Computed values

HfTiNbN3 [No. 107] by PBEsol -> lattice parameter a 3.095 Å, c-axis lattice parameter 13.18 Å, D_calc 9.504 g/cm³, average nearest-neighbour interatomic distance 2.125 Å, minimum interatomic distance 2.097 Å
K2Ag4S3 [C2/m] by r2SCAN -> lattice parameter a 17.57 Å, unit cell dimension b 4.263 Å, c-axis lattice parameter 11.59 Å, D_calc 4.883 g/cm³, average nearest-neighbour interatomic distance 2.679 Å, conventional unit cell angle β 108.3 deg [lab value: a = 17.36, b = 4.296, c = 11.603 Å (powder, Guinier X-ray diffraction, on the paper's own axes)]
Rb2Zn3GeAs4 [No. 21] by PBEsol -> lattice parameter a 5.763 Å, unit cell dimension b 14.57 Å, c-axis lattice parameter 5.756 Å
Mg3Zn3Se5O [No. 146] by PBEsol -> lattice parameter a 6.862 Å, c-axis lattice parameter 18.93 Å
TiSi [No. 65], scandium dopant on a titanium site (Sc_Ti), substitution level 1/16 by r2SCAN -> lattice parameter a 3.679 Å, c-axis lattice parameter 3.817 Å, doped-site bond distance d_avg, averaged over the 12 nearest neighbours 2.809 Å, volume change per atom 1.147 %
CoNiGeSi3 [No. 160], aluminum dopant on a nickel site (Al_Ni), substitution level 1/4 by PBE -> lattice parameter a 3.917 Å, c-axis lattice parameter 19.26 Å, doped-site bond distance d_avg, averaged over the 8 nearest neighbours 2.542 Å, volume change per atom 3.976 %
Ta3Nb [Fm-3m], W substituting for Ta (next to 4 Nb and 4 Ta), 1 in 24 by r2SCAN -> lattice parameter a 6.605 Å, doped-site bond distance d_avg, averaged over the 8 nearest neighbours 2.813 Å, volume change per atom -0.412 %
CuPt-ordered GaAs0.5Sb0.5 [No. 160] by PBE -> lattice parameter a 4.240 Å, c-axis lattice parameter 20.78 Å, D_calc 5.175 g/cm³, average nearest-neighbour interatomic distance 2.549 Å, minimum interatomic distance 2.498 Å
L11 NiCu [No. 166] by PBEsol -> lattice parameter a 2.472 Å, c-axis lattice parameter 12.20 Å, D_calc 9.433 g/cm³, average nearest-neighbour interatomic distance 2.472 Å, minimum interatomic distance 2.472 Å
In2CS [R3m] by PBE -> lattice parameter a 3.840 Å, c-axis lattice parameter 20.11 Å, D_calc 5.309 g/cm³, average nearest-neighbour interatomic distance 2.293 Å, minimum interatomic distance 2.174 Å
ordered Si0.5Sn0.5 [No. 38] by PBE -> lattice parameter a 4.275 Å, unit cell dimension b 8.579 Å, c-axis lattice parameter 12.19 Å, D_calc 4.364 g/cm³, average nearest-neighbour interatomic distance 2.577 Å, smallest separation between two non-hydrogen atoms 2.486 Å
ordered Ge0.1875Si0.8125 [No. 8], phosphorus dopant on a silicon site (P_Si) (site 6 of 13), substitution level 1/26 by PBE -> lattice parameter a 25.37 Å, unit cell dimension b 3.907 Å, c-axis lattice parameter 6.754 Å, doped-site bond distance d_avg, averaged over the 4 nearest neighbours 2.369 Å, volume change per atom -0.714 %
RuFe2Ni [P4/mmm] by PBEsol -> lattice parameter a 2.979 Å, c-axis lattice parameter 5.206 Å, D_calc 9.757 g/cm³, average nearest-neighbour interatomic distance 2.445 Å, mean Ru–neighbor distance (10 nearest neighbors) 2.543 Å
cubic SrTiO3, tantalum dopant on a titanium site (Ta_Ti), substitution level 1/8 by PBE -> lattice parameter a 3.959 Å, doped-site bond distance d_avg, averaged over the 6 nearest neighbours 1.983 Å, volume change per atom 1.373 %
NaNO3 [No. 15], phosphorus dopant on a nitrogen site (P_N), substitution level 1/6 by PBEsol -> lattice parameter a 8.956 Å, unit cell dimension b 5.166 Å, c-axis lattice parameter 6.218 Å, doped-site bond distance d_avg, averaged over the 3 nearest neighbours 1.489 Å, volume change per atom 1.867 %
GeSb2Se2Te2, phosphorus dopant on a tellurium site (P_Te) (3-fold site) in a sheet, substitution level 1/8 by PBE -> lattice parameter a 4.103 Å, distance between the outermost atomic planes 10.87 Å, doped-site bond distance d_avg, averaged over the 3 nearest neighbours 2.467 Å, change in the in-plane area per atom -1.894 %
rutile GeO2, phosphorus dopant on an oxygen site (P_O), substitution level 1/16 by PBE -> lattice parameter a 4.641 Å, c-axis lattice parameter 2.955 Å, doped-site bond distance d_avg, averaged over the 3 nearest neighbours 2.217 Å, volume change per atom 8.424 %
TaWSi4 [No. 65] by PBEsol -> lattice parameter a 4.572 Å, unit cell dimension b 7.969 Å, c-axis lattice parameter 4.570 Å, D_calc 9.516 g/cm³, average nearest-neighbour interatomic distance 2.642 Å, minimum interatomic distance 2.642 Å
MoRu [No. 187], niobium dopant on a molybdenum site (Nb_Mo), substitution level 1/18 by r2SCAN -> lattice parameter a 2.757 Å, c-axis lattice parameter 4.433 Å, doped-site bond distance d_avg, averaged over the 12 nearest neighbours 2.770 Å, volume change per atom 0.427 %
TaNbCN [No. 160] by PBEsol -> lattice parameter a 3.127 Å, c-axis lattice parameter 15.36 Å
NiAg2Al5 [No. 25] by PBEsol -> lattice parameter a 2.989 Å, unit cell dimension b 3.788 Å, c-axis lattice parameter 10.75 Å, D_calc 5.584 g/cm³, average nearest-neighbour interatomic distance 2.582 Å, minimum interatomic distance 2.408 Å
HfZr2CN2 [No. 44], chlorine dopant on a nitrogen site (Cl_N) (site 1 of 2), with 10% chlorine by PBE -> lattice parameter a 3.300 Å, unit cell dimension b 4.652 Å, c-axis lattice parameter 9.926 Å, doped-site bond distance d_avg, averaged over the 6 nearest neighbours 2.547 Å, volume change per atom 3.265 %
WMoTe4 [P-3m1], Bi substituting for Te (site 4 of 4), 12.5% Bi by rev-vdW-DF2 -> lattice parameter a 3.503 Å, c-axis lattice parameter 28.71 Å, doped-site bond distance d_avg, averaged over the 3 nearest neighbours 2.963 Å, volume change per atom 0.077 %
GeSi3 [Cm] by PBE -> lattice parameter a 10.89 Å, unit cell dimension b 3.911 Å, c-axis lattice parameter 12.91 Å
Ba2TiNbO6 [No. 123] by PBEsol -> lattice parameter a 4.038 Å, c-axis lattice parameter 8.066 Å
Mo3CrS4Se4 [No. 156] by rVV10 -> lattice parameter a 3.260 Å, c-axis lattice parameter 25.38 Å
InGa2AlO6 [No. 146], zinc dopant on an indium site (Zn_In), substitution level 1/4 by PBE -> lattice parameter a 5.102 Å, c-axis lattice parameter 13.74 Å, doped-site bond distance d_avg, averaged over the 6 nearest neighbours 2.159 Å, volume change per atom -1.031 %
B2 SrCd, barium dopant on a strontium site (Ba_Sr), substitution level 1/16 by r2SCAN -> lattice parameter a 4.052 Å, doped-site bond distance d_avg, averaged over the 8 nearest neighbours 3.565 Å, volume change per atom 0.886 %
MnFe2Ni9 [No. 10] by PBE -> lattice parameter a 5.024 Å, unit cell dimension b 3.554 Å, c-axis lattice parameter 7.940 Å
ordered Ge0.5Si0.5O2 [No. 82] by PBE -> lattice parameter a 5.027 Å, c-axis lattice parameter 7.497 Å
Hf3TiC4 [R-3m] by LDA -> lattice parameter a 3.191 Å, c-axis lattice parameter 31.14 Å, D_calc 11.45 g/cm³, average nearest-neighbour interatomic distance 2.245 Å, minimum interatomic distance 2.199 Å
In2Ga2AlAs5 [No. 160] by PBE -> lattice parameter a 4.189 Å, c-axis lattice parameter 51.39 Å, D_calc 4.915 g/cm³, average nearest-neighbour interatomic distance 2.534 Å, minimum interatomic distance 2.482 Å